[r²SCAN] Sc3TeS (P21/m): volume = 21.2 Å³/atom
[r²SCAN] neodymium disilicate (Fd-3m, no. 227): volume = 11.0 Å³/atom; vs experiment: Nd2Si2O7 (P212121): volume = 13.84 Å³/atom (diffraction)
[r2SCAN+rVV10] Er2 S2 Te1 (Pnma, no. 62): volume = 23.3 Å³/atom
[r²SCAN] Hf1 Pd6 Pr1 (P4/mmm, no. 123): volume = 17.0 Å³/atom
[r²SCAN] Ru1 Sn2 Y1 (Cmcm, no. 63): volume = 21.6 Å³/atom
[r²SCAN] Hf3MnFe8 (P3m1): volume = 14.0 Å³/atom
[r2SCAN+rVV10] As1 In1 S1 (P21/m, no. 11): volume = 23.9 Å³/atom
[r²SCAN] Ca8 H1 Pd8 Zn8 (Cm, no. 8), spin-unpolarized: volume = 19.3 Å³/atom
[r2SCAN+rVV10] Mg2Ga2SeS4 (P3m1): volume = 20.6 Å³/atom
[r²SCAN] Cu1 Ta1 Ti1 (P4/nmm, no. 129): volume = 15.5 Å³/atom
[HSE06+D3] GeSb2Te4 (R3m): volume = 29.6 Å³/atom
[r²SCAN] Al1 Cu1 S1 Se1 (Cc, no. 9): volume = 19.9 Å³/atom
[r²SCAN] Nb3 O8 Rb1 (P21/m, no. 11): volume = 15.8 Å³/atom
[r2SCAN+rVV10] Bi2 O2 Sr5 (P4/mmm, no. 123): volume = 28.5 Å³/atom
[r²SCAN] Ge1 Hf2 Si3 (C2221, no. 20): volume = 16.4 Å³/atom
[r²SCAN] N1 Nd5 Si3 (P63/mcm, no. 193): volume = 24.5 Å³/atom
[r2SCAN+rVV10] Ca1 Se2 Sn1 (R-3m, no. 166): volume = 26.8 Å³/atom
[r2SCAN+rVV10] Ag1 Cu1 Hg1 Se4 Sn1 (I-4, no. 82): volume = 25.9 Å³/atom
[r²SCAN] Ag4 Ir3 O32 Re1 S8 (P-1, no. 2): volume = 12.7 Å³/atom
[r²SCAN] Sc10NS13 (Pm), no spin: volume = 18.7 Å³/atom
[r²SCAN] Ca2Zn15Ga2 (R-3m): volume = 16.0 Å³/atom
[r2SCAN+rVV10] As16 In15 Ru1 (I-43m, no. 217): volume = 27.7 Å³/atom
[r²SCAN] RuRh3 (Pm-3m): volume = 13.7 Å³/atom
[r²SCAN] Ga2 Gd1 (P6/mmm, no. 191): volume = 21.3 Å³/atom; vs experiment: volume = 21.30 Å³/atom (diffraction)